Ge2SeSnTe2 (space group P3m1, #156), +0.75% equibiaxial strain in (0001) by DFT (PBEsol) => a 4.202 angstrom, unit-cell edge length c 10.35 angstrom, crystallographic density Dx 6.277 g cm⁻³, mean nearest-neighbour distance 2.851 angstrom, shortest Te–neighbor distance in the first coordination shell 2.852 angstrom, d_max from Te to its first coordination shell 3.101 angstrom
Ag3In2Sn2 (space group C2/m, #12), [100]–[010] shear strain: +2.25% by DFT-LDA => electronic DOS in a window of about ±0.2 eV centered on the Fermi energy 0.347 states/eV per atom
NaNbS2 (space group P63/mmc, #194), +3% equibiaxial strain in (10-10) by DFT (PBE) => average electron effective mass 0.55 mₑ
Mo3Ni2Si10 (space group I4/mmm) by PET-OMat-S (machine-learned potential) => E_f -0.21 eV atom⁻¹
Ta2Nb3N5 (space group R-3m) by LAK => electronic DOS in a window of about ±0.2 eV centered on the Fermi energy 0.435 states/eV per atom
AlSb (space group P63/mmc, #194) by rSCAN (remark: doubtful: it includes the strain energy of another functional's geometry) => E_f 0.00 eV atom⁻¹; vs experimental value: AlSb (F-43m): formation enthalpy -12.034 kcal/mol (298 K)
BaO6SrTi2 (space group R3m, #160), -1.6% equibiaxial strain in (0001) by DFT (PBE) => atomic volume 12.6 Å^3/atom
F4H3K (space group R-3c, #167) by HSE06@PBE => calculated energy band gap 9.57 eV
Sn2GeSe6 (space group C2/m) by PBE+D3(BJ) => shortest Ge–neighbor distance in the first coordination shell 2.590 angstrom, d_max from Ge to its first coordination shell 2.622 angstrom
CoFeMnNi (space group Pmmm, #47), uniaxial strain ε = -2% along [100] by revTPSS => electronic DOS in a window of about ±0.2 eV centered on the Fermi energy 1.218 states/eV per atom, mean carrier speed at the Fermi energy 2.813 10⁵ m/s, spin polarisation near the Fermi level 28.92 %, highest spin moment of any atom 1.829 Bohr magnetons
Al7InN8 (space group Cmmm, #65) by RPBE => calculated energy band gap 3.76 eV
rock-salt SnTe by DFT (PBEsol) => atomic volume 31.1 Å^3/atom; vs experimental value: volume 31.55 Å³/atom (diffraction)
AlGaSb2 (space group R3m, #160), -3% equibiaxial strain in (0001) by DFT (PBE) => calculated minimum vertical band gap 0.708 eV
Cl4CuIn (space group P2/m, #10) by r2SCAN meta-GGA (remark: doubtful) => hole eff. mass (directional harmonic avg.) 4.456 mₑ
tetragonal Bi2O9SrTa2, -3% biaxial (001) strain at constant perpendicular cell length by DFT (PBEsol) => average electron effective mass 0.40 mₑ
Ba2ZrPbO6 (space group P4/mmm), at 2.5 GPa by HSE06 hybrid DFT => calculated energy band gap 1.75 eV